Computed values

With PBE, we obtain for SnCSi₂O₈ [C2] a lowest optical phonon at the zone centre (negative if imaginary) of 102.5 cm⁻¹.
Calculations on Cd2HgTe3 [I-4m2] with HSE06@PBE yield a theoretical band gap of 0.88 eV.
Calculations on Cu3Au-type Pt₃Zn with PBEsol yield a volume of 14.5 Å³/atom. When it is measured, the volume is 14.75 Å³/atom (diffraction).
With MACE-MPA-0 (machine-learned potential), we obtain for cubic SrMnO₃ (remark: not the ground state) a volume of 11.7 Å³/atom. Experimentally, SrMnO3 (P63/mmc) has a volume of 11.64 Å³/atom (diffraction).
With RPBE, we obtain for CuGaW₂O₈ [P2] (sheared by +2.25% between the [001] and [010] axes) an energy relative to the unstrained cell of 1.093 meV/atom and a shear stress of 1.390 GPa.
With PBE, we obtain for In₂V₂O₃S₃ [C2] (-0.8% isotropic strain within the (001) plane) a net moment of 0.39 μB/atom.
Calculations on HfZrMo₂C₄ [C2/m] with PBEsol yield a density of states within about 0.2 eV of the Fermi level of 0.327 states/eV per atom.
Calculations on Pb2TiHfO6 [Pmm2] (-3% biaxial strain in the (001) plane) with LDA yield a longest distance from Ti to its first shell of neighbours of 1.973 Å and a strain normal to the (001) plane of 5.422 %.
With PBE+D3(BJ), we obtain for AsSbSe2Te [R3m] a density of 6.233 g/cm³, a mean distance to the nearest neighbour of 2.780 Å, a lattice constant a of 3.988 Å, a lattice constant c of 27.99 Å and a mean distance from the As site to its 6 nearest neighbours of 2.812 Å.
Calculations on cubic perovskite CsCdF₃ with SevenNet-0 (machine-learned potential) yield a lowest optical phonon at the zone centre (negative if imaginary) of 70.38 cm⁻¹.
With MACE-MPA-0 (machine-learned potential), we obtain for NbZrO₄ [P-4m2] an elastic constant C11 of 314.8 GPa, an elastic constant C12 of 225.0 GPa, an elastic constant C13 of 83.54 GPa, an elastic constant C33 of 280.5 GPa and an elastic constant C44 of -35.99 GPa.
Calculations on zinc-blende BP [F-43m] (-2.4% biaxial strain in the (110) plane) with GW (G0W0@PBE) yield a theoretical band gap of 1.50 eV. In the lab, unstrained BP (F-43m) shows a band gap of 2.02 eV.